Calculated properties

hexagonal Al4B4N4As3P in P-6m2, No. 187 / PBE+D3(BJ) (remark: without LO-TO splitting) / highest-frequency Γ mode without LO–TO splitting: 1003 cm^-1
trigonal MoW2NbS8 in P3m1, No. 156 / GFN1-xTB (tight binding) (remark: without LO-TO splitting) / highest-frequency Γ mode without LO–TO splitting: 444 cm^-1
trigonal AlTlPAs in P3m1, No. 156 / DFT (PBE) (remark: without LO-TO splitting) / highest-frequency Γ mode without LO–TO splitting: 353 cm^-1
hexagonal GaP / DFT (LDA) (remark: without LO-TO splitting) / highest-frequency Γ mode without LO–TO splitting: 377 cm^-1 [experimental value: GaP (F-43m): highest zone-centre phonon 364.8 cm⁻¹ (far-infrared ellipsometry)]
trigonal In2Ga2As3Bi in P3m1, No. 156 / PET-OMat-S (machine-learned potential) (remark: without LO-TO splitting) / highest-frequency Γ mode without LO–TO splitting: 220 cm^-1
tetragonal AlIrRuTi in P4mm, No. 99, P = 9 GPa / DFT (PBEsol) (remark: without LO-TO splitting) / highest-frequency Γ mode without LO–TO splitting: 429 cm^-1
FeSi-type OsSi / DFT (r2SCAN) (remark: without LO-TO splitting) / highest-frequency Γ mode without LO–TO splitting: 478 cm^-1
cubic ZrRb4Se4 in P-43m, No. 215 / MACE-MPA-0 (machine-learned potential) (remark: without LO-TO splitting) / highest-frequency Γ mode without LO–TO splitting: 253 cm^-1